[PET-MAD-S 1.6 (machine-learned potential)] MgLaAgSi2 [I-4m2]: bulk modulus = 74 GPa
[GW (G0W0@HSE06)] Ag2CdSnSTe3 [Cc]: calculated band-gap energy = 0.6 eV
[r2SCAN] rhombohedral lanthanum yttrium oxide LaYO3 [R-3], R-3 configuration, 56% heteroatomic pairs: formation energy per atom = -3.8 eV per atom
[PBEsol] orthorhombic ordered Mg0.2Zn0.8S0.8Se0.2 [Imm2]: V/N = 20 Å^3/atom
[HSE06] tetragonal CeIrAl4Sn2 intermetallic [P4/mmm] (remark: doubtful: the average over energy may be far from the value at the Fermi level itself, and can even change the other way): density of states within about 0.2 eV of the Fermi energy = 0.316 states/eV per atom
[HSE06] AgHg2AlS4 [I-42m]: a-axis length = 5.844 Å, unit-cell parameter c = 11.08 Å, theoretical density = 5.832 g/cm3, mean nearest-neighbour (NN) spacing = 2.379 Å
[r2SCAN] rhombohedral CdAl4Sb4Se [R3m], -1.2% uniaxial deformation along [11-20]: calculated band-gap energy = 1.1 eV
[TM] monoclinic Cu3AsSe4 [Pc] (remark: doubtful: it includes the strain energy of another functional's geometry): formation energy per atom = 0.0 eV per atom [measured: Cu3AsSe4 (I-42m): formation enthalpy -146.3 kJ/mol (powder, 298 K, EMF)]
[BEEF-vdW] monoclinic Mn4PtNi5 intermetallic [C2/m]: total magnetic moment per atom = 1.8 Bohr magnetons per atom
[v2-sregTM] Ti5Co4Pt [P4/mmm]: calculated band-gap energy = 0.0 eV
[GW (G0W0@PBE)] cubic molybdenum fluoride MoF6 [Im-3m], at 6 gigapascals: calculated band-gap energy = 8.1 eV
[PBEsol] orthorhombic CdSn2Se2Te [Fmmm]: formation energy per atom = -0.4 eV per atom
[PBEsol] monoclinic sodium manganese oxide NaMnO2 [P2/c], -0.75% uniaxial deformation along [001]: maximum local spin moment = 3.429 μ_B, strain energy = 0.258 meV atom⁻¹, σ_uniaxial (tensile > 0) = -0.814 GPa [measured: unstrained NaMnO2 (C2/m): ordered moment 2.92 μB (for Mn, neutron powder diffraction)]
[evGW0@r²SCAN] α-Bi2O3 [P21/c], -2% uniaxial strain along [100]: calculated band-gap energy = 3.3 eV [measured: unstrained Bi2O3 (P21/c): band gap 2.8 eV (approximate)]
[PBEsol] orthorhombic nickel silver fluoride NiAgF4 [Cmmm]: bulk modulus = 88 GPa
[TM] Cu3Au-type PtNi3, +2% biaxial strain in (111), no Poisson relaxation: total magnetic moment per atom = 0.7 Bohr magnetons per atom [measured: unstrained PtNi3 (Cu3Au type, Pm-3m): saturation moment per atom 0.415 μB (0 K, ordered state)]
[rMGGAC] tetragonal RePt6Zn intermetallic [P4/mmm]: density of states within about 0.2 eV of the Fermi energy = 0.701 states/eV per atom
[PBEsol+DMFT] monoclinic manganese chromium telluride Mn2CrTe6 [C2/m], cell parameters taken from V2CrTe6: highest long-lived on-site d-electron moment in the paramagnetic (PM) phase = 3.137 μ_B, maximum short-time (τ = 0) d-shell moment = 3.392 μ_B
[r2SCAN] monoclinic sodium tantalum fluoride Na3TaF8 [C2/c], +1% biaxial strain parallel to (100): a-axis length = 11.46 Å, b-axis length = 5.368 Å, unit-cell parameter c = 11.17 Å, theoretical density = 4.544 g/cm3, mean nearest-neighbour (NN) spacing = 2.075 Å, min. F–1NN distance = 1.996 Å [measured: Na3TaF8 (C2/c): a = 11.52, b = 5.38, c = 11.21 Å (X-ray diffraction, on the paper's own axes)]
[HSE06] rhombohedral zinc chloride ZnCl2 [R-3m]: calculated band-gap energy = 5.7 eV
[PBEsol] VZnGa [P63/mmc]: a-axis length = 4.188 Å, unit-cell parameter c = 5.459 Å, theoretical density = 7.450 g/cm3, mean nearest-neighbour (NN) spacing = 2.522 Å, min. Zn–1NN distance = 2.418 Å, longest Zn–neighbour distance in the first coordination sphere = 2.777 Å
[HSE06+D3] Hf4SnS7Se3 [P3m1], +0.8% uniaxial strain along [11-20]: mean lateral strain ε_lat = -0.140 %
[r2SCAN] NiRu7 [Fm-3m]: V/N = 13 Å^3/atom
[PBE0@PBE] monoclinic ordered In0.8Al0.2P0.2As0.8 [Cm]: calculated lowest direct bandgap = 1.450 eV
[EAM (force field)] rhombohedral Cu3AgAl3 intermetallic [R3]: V/N = 15 Å^3/atom
[PBEsol] hexagonal calcium gold antimonide CaAuSb [P63mc], +0.8% biaxial strain parallel to (10-10): V/N = 24 Å^3/atom [measured: unstrained CaAuSb (P63/mmc): volume 23.85 Å³/atom (diffraction)]
[r2SCAN] orthorhombic La4SbSe2S [Fmmm]: density of states within about 0.4 eV of the Fermi energy = 0.536 states/eV per atom
[MACE-MPA-0 (machine-learned potential)] tetragonal yttrium gallium tin silicide YGaSnSi [P4/mmm], +2% biaxial strain parallel to (110): V/N = 22 Å^3/atom
[evGW0@r²SCAN] rutile (TiO2): calculated band-gap energy = 3.5 eV [measured: band gap 3.0 eV (rutile, bulk)]
[HSE06] N-Nb2O5: electron band mass = 0.66 m_e [measured: Nb2O5 (phase not stated): electron mass 3 m_e (density-of-states)]
[PBEsol] In2Ga5P7 [R3m]: V/N = 22 Å^3/atom
[r2SCAN] monoclinic ordered PbS0.4Se0.4Te0.2 [C2/m]: theoretical density = 7.811 g/cm3, mean nearest-neighbour (NN) spacing = 2.986 Å, a-axis length = 13.78 Å, b-axis length = 6.198 Å, unit-cell parameter c = 9.739 Å, conventional-cell β = 134.9 degrees